Calculated properties

According to LDA, the (100) surface of SrHfPt (P4/nmm) (11.7 Å film) (remark: doubtful: it includes the strain energy of another functional's geometry) has a specific surface energy of 1.47 J/m^2. At the PBEsol level, Hf$_5$Zr$_3$N$_8$O$_4$ (Imm2) (remark: doubtful: it relaxed to a cell whose proportions differ from the given one's by over 8%) shows an E$_{form}$ of -2.22 eV per atom. According to PBEsol+D3, B$_7$N$_4$P$_3$ (Cm) (remark: doubtful) has a directional harmonic mean hole mass ⟨1/m$_h$*⟩⁻¹ of 0.514 m_e. According to HSE06, a neutral W monovacancy (V$_{\mathrm{W}}$) in Ti$_2$WRu (P4/mmm) (32-atom cell) has a DOS within ~0.4 eV of E$_F$ of 0.724 states/eV per atom. At the MACE-MPA-0 (machine-learned potential) level, a neutral Se monovacancy (V$_{\mathrm{Se}}$) (site 2 of 3) in TiSn$_3$S$_5$Se$_3$ (P1) (24-atom cell, from the pure elements) (remark: doubtful: it includes the strain energy of another functional's geometry) shows an energy of formation of 1.09 eV. According to r2SCAN, GdIr$_2$Si$_2$ (I4/mmm) (remark: not the ground state) has a net magnetization of 1.43 μB per atom. At the optB88-vdW level, a Hg atom occupying a Li lattice site (Hg$_{\mathrm{Li}}$) in ilmenite-type lithium niobate (R-3) (1 in 8) shows a total spin moment m$_s$ of the cell of 0.987 Bohr magnetons and a maximum site-projected spin moment of 0.318 Bohr magnetons. At the r2SCAN level, neutral O at an interstitial site (O$_{\mathrm{i}}$) in Co$_8$Pt (I4/mmm) (27-atom cell) shows a largest atomic shift in the host crystal of 0.189 Å. According to PET-MAD-S 1.6 (machine-learned potential), neutral H at an interstitial site (H$_{\mathrm{i}}$) in CdHg$_5$Te$_6$ (P1) (24-atom cell, from the pure elements) has an energy of formation of 0.82 eV. At the r2SCAN level, Ra$_4$TeSH$_4$ (Cmmm) (remark: doubtful) shows a directional harmonic mean hole mass ⟨1/m$_h$*⟩⁻¹ of 2.032 m_e. According to r2SCAN, scheelite lanthanum niobate has an average volume per atom of 14.1 Å³ per atom. In the lab, LaNbO4 (C2/c) shows a volume of 13.95 Å³/atom (diffraction). According to HSE06, the (10-10) surface of CoPt2 (P-62m) (12.6 Å film) has a calculated bandgap of 0.00 eV. According to r2SCAN+SOC, the (001) surface plane of Sr$_2$Pt$_2$Al$_3$ (C2/m) (19.4 Å film) (remark: doubtful: it includes the strain energy of another functional's geometry) has a specific surface energy of 1.05 J/m^2. At the PBEsol level, the (100) surface plane of Ag$_3$In (Pmmn) (7.1 Å film) shows a DOS within ~0.2 eV of E$_F$ of 0.458 states/eV per atom. At the r2SCAN+rVV10 level, a neutral Ni monovacancy (V$_{\mathrm{Ni}}$) in Mg$_2$Ni$_3$In (P6$_3$/mmc) (36-atom cell, from the pure elements) (remark: doubtful: it includes the strain energy of another functional's geometry) shows an energy of formation of 1.13 eV. At the vdW-DF3-opt1 level, AuAl (Pnma) shows a DOS within ~0.4 eV of E$_F$ of 0.239 states/eV per atom.